Simulation summary

- Sn₆CO (P312, No. 149): PBE volume 23.2 Å³/atom
- W₃Ag (Cmmm, No. 65), external pressure of 4.5 GPa: r²SCAN+rVV10 volume 15.7 Å³/atom
- C₂Ge₅Si₅ (Pm, No. 6): PBE volume 18.2 Å³/atom
- Cs₂CuF₆ (Fm3̄m, No. 225), ε_[111] = -2%, uniaxial: vdW-DF-cx (remark: doubtful) volume 18.1 Å³/atom; vs expt.: unstrained Cs2CuF6 (Fm-3m): volume = 19.41 Å³/atom (diffraction)
- Cu₂GaAlS₄ (I4̄, No. 82): vdW-DF2 volume 20.7 Å³/atom
- 6H-SiC, initially P63mc, polymorph 1: PET-OMAD-S (machine-learned potential) volume 10.3 Å³/atom; vs expt.: volume = 10.36 Å³/atom (6-layer polytype, diffraction)
- Sn₃PO₄F₃ (R3, No. 146), (0001) biaxial strain, ε = -1%: LDA volume 15.7 Å³/atom; vs expt.: unstrained Sn3PO4F3 (R3): volume = 17.34 Å³/atom (diffraction)
- Al₃P₂As (P3m1, No. 156): r²SCAN+D3(BJ) volume 21.1 Å³/atom
- Ni₃TeO₆ (R3, No. 146), (0001) biaxial strain, ε = -2%: r2SCAN volume 10.1 Å³/atom; vs expt.: unstrained Ni3TeO6 (R3): volume = 10.34 Å³/atom (diffraction)
- Ag₃Cu₂NiSn₂ (Pmm2, No. 25): PBEsol volume 15.8 Å³/atom
- hexagonal NiSe, external pressure of 5 GPa: PET-OMat-S (machine-learned potential) volume 14.8 Å³/atom; vs expt.: NiSe (P63/mmc) at ambient pressure: volume = 15.51 Å³/atom (diffraction)
- CaAl2Si2-type BaMg₂As₂ (P3̄m1, No. 164): RPBE volume 28.4 Å³/atom